DFT results

Compound & Symmetry & Case & Theory & Remark & Result & expt. \\
\hline
Cs3Li3P2 & R-3m & - & r2SCAN & without LO-TO splitting & maximum zone-center phonon frequency (no LO-TO splitting) 526 cm^-1 & - \\
corundum-type V2O3 & R-3c & +1.6% uniaxial strain along [0001] & PBEsol & - & N(E) within ~0.2 eV of E_F 0.310 states/eV per atom; max. atomic spin moment m_s 0.869 μB & unstrained V2O3 (R-3c): ordered moment = 1.2 μB (for V) \\
TiRuAu2 & P4/mmm & - & MACE-MPA-0 (machine-learned potential) & - & V/N 16.0 Å3/atom & - \\
Ba2LuPO6 & Fm-3m & (001) biaxial strain, ε = +0.8% & HISS+SOC & - & V/N 12.5 Å3/atom & - \\
Au4Sn & I4/m & - & r2SCAN & - & density ρ 16.18 g/cc; average nearest-neighbor distance 2.942 Å; cell parameter a 6.672 Å; c 4.181 Å; average distance from Au to its 12 nearest neighbors 2.974 Å & - \\
Hf5Zn & P-62m & - & r2SCAN & - & N(E) within ~0.2 eV of E_F 0.661 states/eV per atom & - \\
cubic Rb2TeBr6 & - & - & PET-MAD-S 1.6+D3(BJ) (machine-learned potential) & - & V/N 34.3 Å3/atom & - \\
chalcostibite CuSbS2 & Pnma & -1% [001] uniaxial strain & HSE06 & - & computed min. direct gap 1.583 eV & unstrained CuSbS2 (Pnma): smallest direct gap = 1.45 eV (powder, diffuse reflectance) \\
Sr2TaNO3 & Cmcm & - & r2SCAN & without LO-TO splitting & maximum zone-center phonon frequency (no LO-TO splitting) 994 cm^-1 & - \\
Cu2CaSnSe3S & Cm & - & r2SCAN & without LO-TO splitting & maximum zone-center phonon frequency (no LO-TO splitting) 329 cm^-1 & - \\
B2NP & P-4m2 & (001) biaxial strain, ε = +1% & r2SCAN & - & V/N 8.8 Å3/atom & - \\
HfZrN2 & I4_1/amd & - & SevenNet-0 (machine-learned potential) & without LO-TO splitting & maximum zone-center phonon frequency (no LO-TO splitting) 395 cm^-1 & - \\